First-principles data

compound & symmetry & system & theory & remark & result & observed \\
\hline
NbVO$_5$ & P2$_1$/m, monoclinic & - & HSE06 & - & calculated band gap 3.53 eV & - \\
L12 uranium trialuminide & - & - & LDA & - & density of states within about 0.4 eV of the Fermi level 1.495 states/eV per atom; largest spin moment on one atom 1.748 μB & - \\
zinc cyanamide & I$\bar{4}$2d, tetragonal & (110) surface plane, t$_{film}$ = 6.2 Å & PBEsol & doubtful: the cells may differ in a second way, such as a distortion that only some of them made, so their differences needn't come from the stated change & calculated smallest direct gap 3.917 eV & - \\
RhSe$_2$O$_8$ & C2/m, monoclinic & - & PBEsol+DMFT & - & calculated band gap 0.62 eV & - \\
scheelite-type SrZnF$_4$ & - & (001) surface plane, t$_{film}$ = 8.7 Å & MACE-MPA-0 (machine-learned potential) & - & surface energy 0.43 J/m2 & - \\
CaZn3Ga & I4mm & (100) surface, 4.2 Å film & HSE06 & doubtful: it includes the strain energy of another functional's geometry & surface energy 0.94 J/m2 & - \\
Nb$_5$Mn & P4/mmm, tetragonal & - & PBEsol & - & density of states within about 0.4 eV of the Fermi level 0.977 states/eV per atom & - \\
Ca2PtAu & Amm2 & neutral Ca-on-Au antisite, 24-atom cell & PBEsol & - & density of states within about 0.4 eV of the Fermi level 0.447 states/eV per atom & - \\
MnAgIn$_2$Te$_4$ & I$\bar{4}$2m, tetragonal & Ge at the In position, on 1 of 8 sublattice sites & HSE06 & - & net spin moment of the cell 17.85 μB; largest spin moment on one atom 4.438 μB & - \\
Ruddlesden–Popper Sr$_3$Ti$_2$O$_7$ & I4/mmm, tetragonal & - & HSE06 & - & calculated widest gap near the Fermi level 3.438 eV; calculated gap between filled and empty levels 3.438 eV & band gap 3.44 eV (powder, 295 K, diffuse reflectance) \\
Pd$_7$ZnSb$_2$As$_2$ & C2/m, monoclinic & Al at the Zn position, on 1 of 4 sublattice sites & BEEF-vdW & - & density of states within about 0.4 eV of the Fermi level 0.425 states/eV per atom & - \\
CrCo4 & I4/m & - & MEAM (force field) & - & shear modulus (Hill average) 65.11 GPa; Young's modulus (Hill average) 175.6 GPa; elastic constant C11 270.4 GPa; elastic constant C12 158.3 GPa; elastic constant C13 154.3 GPa; elastic constant C33 264.0 GPa & - \\
GaTaO4 & Pbcn & - & HSE06 & - & lattice constant a 4.500 Å; lattice constant b 11.58 Å; lattice constant c 4.847 Å; density 8.273 g/cm³; mean distance to the nearest neighbour 1.934 Å; shortest distance between two atoms 1.909 Å & - \\
InGa3 & I4/mmm & - & LDA & doubtful: it includes the strain energy of another functional's geometry & energy of formation 0.05 eV/atom & - \\
SrCF & C2/m, monoclinic & (010) surface plane, t$_{film}$ = 8.1 Å & HSE06 & - & electron affinity 0.92 eV & - \\
HfSnS$_4$ & P3m1, trigonal & La at the Hf position (site 1 of 2), on 1 of 6 sublattice sites & HSE06+D3(BJ) & - & calculated gap between filled and empty levels 0.000 eV; largest spin moment on one atom 0.197 μB & - \\